Formula, Symmetry, System, Method, Remark, Result, experimental value
Fe₂TiSi, Cmcm, -, HSE, -, computed smallest valence-to-conduction band separation at the same k-point 1.52 eV, "Fe2TiSi (full Heusler L2_1, Fm-3m): band gap = 0.4 eV (film, 300 K, optical absorption)"
Mn6CoIr2, C2/m, -, r²SCAN, -, "maximum local magnetic moment 3.60 μB; magnetization 0.00 T; absolute DOS spin polarization at EF 0.00 %; lowest energy among non-FM spin configurations, referenced to FM -228 meV per magnetic atom", -
Mn2RhPt, I4/mmm, -, r²SCAN, -, B0 163 GPa, -
MnRhAl₂, I4/mmm, -, GGA-PBEsol, -, B0 158 GPa, -
CoPd₅Si₂, P2₁/m, (110)-oriented surface, r²SCAN, -, WF 4.9 eV, -
ScMg₃W₆Si₈, P1, -, GGA-PBEsol, -, shear modulus G 83 GPa; Young's modulus E 216 GPa, -
TiMo₆Mn, R-3m, -, GGA-PBEsol, -, cell volume per atom 15 A^3/atom, -
Li3O, Fd-3m, -, r²SCAN, -, net spin moment 0.0 Bohr magnetons per atom, -
Sc₂SbTe₃, P2₁/m, -, r2SCAN+rVV10, -, ΔHf -1.2 eV per atom, -
MgZnSi₂As₄, I-4, -, HSE, -, ΔHf -0.3 eV per atom, -
sarcopside-type Ni3(PO4)2, P21/c, -, r2SCAN+U, the magnetic order is undecided, net spin moment 0.2 Bohr magnetons per atom, -
Fe₄Al₅, I4/mmm, -, r²SCAN, -, stabilization energy of the best altermagnetic state over the best non-altermagnetic state -13.3 meV per magnetic atom, -
MgNi₅As₄, P4₂mc, -, r2SCAN+rVV10, -, computed band gap Eg 0.0 eV, -
LiTiVO₄, Cmcm, -, HSE, -, computed smallest valence-to-conduction band separation at the same k-point 2.65 eV, -
Pd₂₁Ag₇Si₁₂, P-1, spin-paired calculation, r²SCAN, -, ΔHf -0.5 eV per atom, -
CuSe, R-3m, -, r2SCAN+rVV10, -, ΔHf -0.1 eV per atom, CuSe (P63/mmc): formation enthalpy = -39.5 kJ/mol (298 K)